Calculated properties

r2SCAN run on orthorhombic tantalum pentoxide (space group Cmmm) finished: average volume per atom = 13.9 Å3/atom; vs measured: Ta2O5 (Pmmm): volume = 12.73 Å³/atom (diffraction)
GW (G₀W₀@PBE) run on monoclinic sodium octafluorotantalate (space group C2/c), at 4 GPa finished: calculated VBM–CBM gap = 9.28 eV